First-principles data

CdZnO2 in P3m1, +4.5% biaxial strain in the (0001) plane, other dimensions held
functional: r2SCAN meta-GGA
mean distance to the nearest neighbour: 2.089 Å
shortest distance from Zn to its first shell of neighbours: 1.985 Å
longest distance from Zn to its first shell of neighbours: 2.121 Å

HfZrTi2Si4 in Pm, +2% biaxial strain in the (010) plane
functional: DFT (PBEsol)
lattice constant a: 5.223 Å
lattice constant b: 3.638 Å
lattice constant c: 6.801 Å
density: 6.139 g/cm³
mean distance to the nearest neighbour: 2.530 Å
shortest distance from Zr to its first shell of neighbours: 2.703 Å

ordered Sr0.5Ca0.5NbO3 in P4/mmm
functional: r2SCAN meta-GGA
remark: doubtful: it includes the strain energy of another functional's geometry
formation energy: -3.09 eV per atom

4H-Cu in P63/mmc, +1.5% uniaxial strain along [11-20], other dimensions held
functional: DFT-LDA
mean distance to the nearest neighbour: 2.491 Å
shortest distance from Cu to its first shell of neighbours: 2.491 Å
longest distance from Cu to its first shell of neighbours: 2.526 Å

zirconium orthosilicate in Cmmm
functional: HSE06 hybrid DFT
theoretical band gap: 3.09 eV
expt.: ZrSiO4 (I41/amd): band gap = 7.1 eV (estimate from synchrotron-excited luminescence spectra)

ordered MoS0.5Te1.5 in P3m1, biaxial ε_∥ = -2%, (0001) plane
functional: rev-vdW-DF2
mean in-plane stress, positive in tension: -3.831 GPa

ordered Cd0.5Zn0.5S0.5Se0.5 in P3m1
functional: GW (G₀W₀@PBE)
theoretical smallest direct gap: 1.686 eV
expt.: Cd0.5Zn0.5S0.5Se0.5 (wurtzite, P63mc): band gap = 2.43 eV (film, 300 K, optical transmission)

rock-salt BaS in Fm-3m, +1% uniaxial strain along [110]
functional: PET-OMAD-S (machine-learned potential)
remark: without LO-TO splitting
highest zone-center phonon: 145 cm⁻¹
expt.: unstrained BaS (Fm-3m): highest zone-centre phonon = 150 cm⁻¹ (infrared reflection TO mode)

Sn6C5Ge in Pmm2
functional: DFT (PBEsol)
density of states within about 0.4 eV of the Fermi level: 0.086 states/eV per atom

YInGa4N6 in Cm
functional: HSE06@PBE
theoretical smallest direct gap: 2.443 eV

K2Cd3Te4 in P-43m, under an applied pressure of 1 GPa
functional: PBEsol+D3(BJ)
volume: 35.2 Å³ per atom

manganese disulphide, 2D sheet
functional: r2SCAN meta-GGA
remark: not the ground state; doubtful
electron affinity: 5.40 eV